| Crystal | Space group | Case | Functional | Remark | Result | observed |
|---|---|---|---|---|---|---|
| rutile (titanium(IV) oxide) | - | tantalum dopant on a titanium site, under -1% of biaxial strain in the (001) plane, 12.5% Ta | HSE06 | - | calculated max. energy gap near E_F 3.378 eV; calculated ε(lowest unoccupied) − ε(highest occupied) 0.000 eV | undoped TiO2 (rutile, P42/mnm): band gap 3.0 eV |
| hexagonal zinc metatitanate | - | - | revPBE | - | calculated max. energy gap near E_F 3.174 eV; calculated ε(lowest unoccupied) − ε(highest occupied) 3.174 eV | band gap 3.06 eV |
| tetragonal barium metatitanate | P4mm | neutral titanium-on-barium antisite, 40-atom cell | r²SCANh | doubtful: the moment doesn't fit the electron count, so bands are partly filled on this k-mesh | calculated max. energy gap near E_F 1.900 eV; calculated ε(lowest unoccupied) − ε(highest occupied) 0.000 eV; total spin moment m_s of the cell 1.5 μ_B; highest spin magnetic moment among all atomic sites 0.607 μ_B | undoped BaTiO3 (P4mm): band gap 3.15 eV |
| MgMnO2 | C2/m | - | PBEsol+U | - | calculated max. energy gap near E_F 2.326 eV; calculated ε(lowest unoccupied) − ε(highest occupied) 2.326 eV | - |
| W3MoS8 | Pmm2 | neutral Mo-on-W antisite (site 1 of 3), 24-atom cell | GFN1-xTB (tight binding) | - | calculated max. energy gap near E_F 1.237 eV; calculated ε(lowest unoccupied) − ε(highest occupied) 1.237 eV | Mo0.25W0.75S2 (alloy, P63/mmc): optical gap 1.9 eV (1 layer, reflectance contrast at room temperature) |
| cubic BaZrO3 | Pm-3m | - | PBE+U | - | calculated max. energy gap near E_F 3.054 eV; calculated ε(lowest unoccupied) − ε(highest occupied) 3.054 eV | band gap 4.93 eV (powder, diffuse reflectance) |
| W4S5Se3 | Pm | - | HSE06 | - | calculated max. energy gap near E_F 1.387 eV; calculated ε(lowest unoccupied) − ε(highest occupied) 1.387 eV | - |
| GeSSe | P3m1 | Sb substituting for Ge, 1 in 9 | r²SCAN+D3(BJ) | - | calculated max. energy gap near E_F 0.301 eV; calculated ε(lowest unoccupied) − ε(highest occupied) 0.000 eV | - |